Al3Ir4Li (I4/mmm)
functional: r2SCAN
volume: 13.0 Å³ per atom

Sn5Ba3 (Cmcm)
functional: r2SCAN
volume: 35.6 Å³ per atom
experimental value: volume 34.51 Å³/atom (diffraction)

VRa2O4 (I4/mmm)
functional: r2SCAN+U
volume: 16.3 Å³ per atom

ZrHf14FeO32 (P1)
functional: r2SCAN
volume: 11.5 Å³ per atom

Sr5Ti2N6 (P-1)
functional: HSE06
volume: 17.4 Å³ per atom

Sc5AsS4 (Immm)
functional: r2SCAN
volume: 18.2 Å³ per atom

Ag3Dy3As4 (I-43d)
functional: r2SCAN
volume: 21.2 Å³ per atom

kesterite SnZnCuAgSe4
functional: r2SCAN+rVV10
volume: 24.3 Å³ per atom

BeRu2Ge (Fm-3m)
functional: r2SCAN
volume: 12.2 Å³ per atom

MgCu2SiSe3S (Cm)
functional: r2SCAN+rVV10
volume: 20.8 Å³ per atom

AlCuBa2F9 (P2_1)
functional: r2SCAN+U
volume: 14.0 Å³ per atom

Hf6Sr24O35Te (P1)
functional: r2SCAN
volume: 16.2 Å³ per atom

CoHf2Ge2 (C2/m)
functional: r2SCAN
volume: 16.3 Å³ per atom

Cu7AsS6 (P213)
functional: r2SCAN
volume: 16.5 Å³ per atom

ZrSnO3 (Amm2)
functional: r2SCAN+rVV10
volume: 14.4 Å³ per atom

Al4RhLa2Ge2 (I4/mmm), NSP calculation
functional: r2SCAN
volume: 20.9 Å³ per atom

W4Nb (I4/m)
functional: r2SCAN
volume: 16.2 Å³ per atom

MgK2GeTe4 (I-42m)
functional: vdW-DF-cx
volume: 32.2 Å³ per atom

Ba4GeSiSe8 (Pmc2_1)
functional: r2SCAN+rVV10
volume: 29.9 Å³ per atom

Zn4MgO5 (P3m1)
functional: r2SCAN
volume: 11.8 Å³ per atom

CsCl-type IrSc
functional: PBEsol
volume: 16.2 Å³ per atom
experimental value: volume 16.48 Å³/atom (diffraction)

Zr3Y2Si4 (P2_1/c)
functional: r2SCAN
volume: 20.2 Å³ per atom

TaTi3HfN4 (Cm)
functional: r2SCAN
volume: 11.1 Å³ per atom

fcc La (Fm-3m), NSP calculation
functional: r2SCAN+rVV10
volume: 35.6 Å³ per atom
experimental value: La (Fm-3m): volume 37.30 Å³/atom (diffraction)

ZrMo2O8 (P-31c)
functional: r2SCAN+D4
volume: 15.8 Å³ per atom
experimental value: ZrMo2O8 (C2/c): volume 13.00 Å³/atom (diffraction)

LaAu5Zn (Pnma)
functional: r2SCAN
volume: 19.7 Å³ per atom

SnBi2Se4 (R-3m)
functional: HSE06+D3
volume: 27.0 Å³ per atom

Nb12Ga3Sb (Pmmm)
functional: r2SCAN
volume: 17.5 Å³ per atom

Cr5SiB2 (I4/mcm)
functional: r2SCAN
volume: 10.4 Å³ per atom

Ti3MgN (Pm-3m), NSP calculation
functional: r2SCAN
volume: 14.6 Å³ per atom

Sm2Te3 (Pnma)
functional: r2SCAN
volume: 32.0 Å³ per atom

Mg2BaO3 (Immm)
functional: HSE06
volume: 13.2 Å³ per atom